{"compound": "Sc3InAlN5", "space_group": "R3m", "system": "neutral Sc vacancy (site 3 of 3), 30-atom cell", "method": "DFT (PBE)", "remark": "doubtful: the moment doesn't fit the electron count, so bands are partly filled on this k-mesh", "computed largest E_g near the Fermi energy [eV]": 1.578, "computed E_gap (HOMO-LUMO) [eV]": 0.000}
{"compound": "Bi1 Sb3 Te6", "system": "Br_Te (site 1 of 6) in a sheet, 1 in 12", "method": "DFT (PBEsol)", "computed largest E_g near the Fermi energy [eV]": 0.512, "computed E_gap (HOMO-LUMO) [eV]": 0.000}
{"compound": "rhombohedral In1 O4 Sc1 Zn1", "space_group": "No. 160", "system": "Zn_In⁰, 28-atom cell", "method": "hybrid DFT (HSE06)", "computed largest E_g near the Fermi energy [eV]": 3.302, "computed E_gap (HOMO-LUMO) [eV]": 0.000, "total spin moment per cell [μ_B]": 1, "highest spin magnetic moment among all atomic sites [μ_B]": 0.166}
{"compound": "orthorhombic Al1 I4 Na1", "space_group": "No. 62", "method": "HSE06@PBE", "computed largest E_g near the Fermi energy [eV]": 4.478, "computed E_gap (HOMO-LUMO) [eV]": 4.478}
{"compound": "Al2PAs", "space_group": "R3m", "system": "neutral As interstitial, 28-atom cell", "method": "optB86b-vdW", "remark": "doubtful: the moment doesn't fit the electron count, so bands are partly filled on this k-mesh", "computed largest E_g near the Fermi energy [eV]": 0.620, "computed E_gap (HOMO-LUMO) [eV]": 0.000}
{"compound": "rhombohedral Al1 Ga1 O6 Y2", "space_group": "No. 146", "system": "Hf_Y (site 1 of 2), 1 in 8", "method": "HSE06@PBE", "computed largest E_g near the Fermi energy [eV]": 5.032, "computed E_gap (HOMO-LUMO) [eV]": 0.970, "total spin moment per cell [μ_B]": 1, "highest spin magnetic moment among all atomic sites [μ_B]": 0.280}
{"compound": "tetragonal As1 Na1 Zn1", "space_group": "No. 129", "method": "PBE0", "computed largest E_g near the Fermi energy [eV]": 1.943, "computed E_gap (HOMO-LUMO) [eV]": 1.943}
{"compound": "monoclinic ordered Si2.5Ge0.5N4", "space_group": "No. 6", "system": "V_N⁰ (site 2 of 8), 28-atom cell", "method": "DFT (LDA)", "computed largest E_g near the Fermi energy [eV]": 1.719, "computed E_gap (HOMO-LUMO) [eV]": 0.485}
{"compound": "rhombohedral ordered In1.5Ga0.5O3", "space_group": "No. 146", "method": "PBE0@PBE", "computed largest E_g near the Fermi energy [eV]": 3.306, "computed E_gap (HOMO-LUMO) [eV]": 3.306}
{"compound": "monoclinic Ag1 C1 Cd2 Cl1", "space_group": "No. 6", "system": "Hg_Ag, 1 in 6", "method": "r2SCAN+rVV10", "computed largest E_g near the Fermi energy [eV]": 1.020, "computed E_gap (HOMO-LUMO) [eV]": 0.000}
{"compound": "KMgP", "space_group": "P4/nmm", "system": "Ba substituting for K, 1 in 8", "method": "DFT (PBEsol)", "computed largest E_g near the Fermi energy [eV]": 1.660, "computed E_gap (HOMO-LUMO) [eV]": 0.000}
{"compound": "monoclinic As1 Ga5 P2 Sb2", "space_group": "No. 8", "method": "PBE+D3", "computed largest E_g near the Fermi energy [eV]": 0.437, "computed E_gap (HOMO-LUMO) [eV]": 0.437}
{"compound": "α-Si3N4", "space_group": "P31c", "system": "O substituting for N (site 2 of 4), 1 in 16", "method": "B3LYP", "computed largest E_g near the Fermi energy [eV]": 5.325, "computed E_gap (HOMO-LUMO) [eV]": 0.000, "expt.": "undoped Si3N4 (P31c): optical gap = 5.6 eV (powder, diffuse reflectance edge)"}
{"compound": "trigonal ordered Si0.5Ge0.5", "space_group": "No. 164", "system": "Pb_Ge (next to 4 Si), 1 in 16", "method": "PBE0@PBE", "computed largest E_g near the Fermi energy [eV]": 1.539, "computed E_gap (HOMO-LUMO) [eV]": 1.539, "expt.": "Si0.5Ge0.5 (alloy, amorphous): optical gap = 1.45 eV (film, hydrogenated a-Si,Ge:H, about 50 at.% Ge, glow discharge, Tauc plot)"}
{"compound": "MgZnO2", "space_group": "C2/m", "method": "HSE06@PBE", "computed largest E_g near the Fermi energy [eV]": 4.039, "computed E_gap (HOMO-LUMO) [eV]": 4.039, "expt.": "Mg0.5Zn0.5O (alloy): band gap = 4.5 eV (film, metastable solid solution)"}
{"compound": "orthorhombic O3 Sr1 Ti1", "space_group": "No. 38", "system": "V_O⁰ (site 1 of 2), 40-atom cell", "method": "rev-vdW-DF2", "computed largest E_g near the Fermi energy [eV]": 2.114, "computed E_gap (HOMO-LUMO) [eV]": 0.000, "expt.": "undoped O3 Sr1 Ti1 (perovskite, Pm-3m): band gap = 3.25 eV (indirect)"}